Calculated properties

Ni2Ga2O5 (P-1)
functional: r2SCAN+U
formation energy: -1.76 eV/atom

Sr2ZnSeO6 (I4/m)
functional: r²SCAN
formation energy: -2.00 eV/atom

LiGeTe2 (P2/m)
functional: r2SCAN+rVV10
bulk modulus: 28 GPa

Ba₅Sb₂Te₄ (#166)
functional: HSE06 with spin-orbit coupling
theoretical band gap: 0.00 eV

CMgN₂ (#166)
functional: r2SCANh
theoretical least direct gap: 5.89 eV
density: 2.47 g/cm³
energy above competing phases: -316 meV/atom

O₅RuV₂ (#1)
functional: r2SCAN+U
formation energy: -2.04 eV/atom

Cs₅Fe₃Ni₂O₁₀ (#122)
functional: r2SCAN+U
net magnetic moment: 0.00 μB/atom

HfMn₄Ti (#160)
functional: r²SCAN
bulk modulus: 54 GPa

Cu₂HfRuS₅ (#82)
functional: r2SCAN+rVV10
volume: 17.6 Å³/atom

InBi (Pnnm)
functional: r2SCAN+rVV10
volume: 35.7 Å³/atom
measured: InBi (P4/nmm): volume = 29.88 Å³/atom (diffraction)

CuOSi (#2)
functional: r²SCAN
formation energy: -1.45 eV/atom

Co₂CuIn₂NiSc₂ (#115)
functional: r²SCAN
formation energy: -0.33 eV/atom

Mg4Cu3Zn11 (P-1)
functional: r²SCAN
net magnetic moment: 0.00 μB/atom

Mg₄S₁₆Sc₅Ti₃ (#166)
functional: r²SCAN
formation energy: -1.88 eV/atom

Ba₂F₁₁Mn₂ (#145)
functional: r2SCAN+U
density: 4.47 g/cm³
energy above competing phases: 67 meV/atom

VRu3 (Pm-3m)
functional: r²SCAN
theoretical band gap: 0.00 eV

ferroelectric LiO₃Ta (#161)
functional: r²SCAN
net magnetic moment: 0.00 μB/atom

alpha-cristobalite AlO₄P (110) surface
functional: r²SCAN
ionization energy: 8.38 eV

Al₄₇Sc₄₆Ta₁₅ (#225)
functional: r²SCAN
formation energy: -0.40 eV/atom

Gd₃In₅O₁₂ (#157)
functional: HSE06
theoretical band gap: 2.80 eV

GeSbSe₄ (#166)
functional: r2SCAN+rVV10
volume: 27.1 Å³/atom

BaBe₄P₄Sr (#65)
functional: HSE06
theoretical least direct gap: 1.25 eV

BaSrLaMnSiHF4 (R3m), (01-15) surface
functional: r²SCAN
remark: may be polar
surface energy: 0.63 J/m2

CO₂Ti₄ (#47), spin polarization neglected
functional: r2SCAN+rVV10
density: 5.16 g/cm³
cohesive energy: 6.68 eV/atom
states at Fermi level: 0.451 per eV per atom

CuO₅TeTi (#2)
functional: r2SCAN+rVV10
net magnetic moment: 0.00 μB/atom

AcFeO₆SrTa (#1)
functional: r2SCAN+U
bulk modulus: 152 GPa

As₄GeSn₂ (#148)
functional: r2SCAN+rVV10
density: 5.99 g/cm³
energy above competing phases: 86 meV/atom
cohesive energy: 3.31 eV/atom
states at Fermi level: 0.10 per eV per atom

half-Heusler PtSnTh
functional: HSE06 with spin-orbit coupling
excess of the least direct gap over the band gap by HSE06 with spin-orbit coupling: 0.18 eV
narrowing of HSE06's band gap by spin-orbit coupling: 0.11 eV

Mo₁₉O₄₉ (#1)
functional: r2SCAN+U
remark: the magnetic order is undecided
largest atomic moment: 1.62 μB
magnetisation: 0.04 T
lead of parallel spins over the best other order: -14 meV per magnetic atom

CuInMnO₄ (#10)
functional: r2SCAN+U
largest atomic moment: 3.30 μB
magnetisation: 0.00 T
lead of parallel spins over the best other order: -35 meV per magnetic atom

Ge₂KY (#63), spin polarization neglected
functional: r²SCAN
density: 3.98 g/cm³
cohesive energy: 3.69 eV/atom
states at Fermi level: 0.719 per eV per atom

Cr₄N₄Sr (#87)
functional: r²SCAN
shear modulus: 109 GPa
Young's modulus: 268 GPa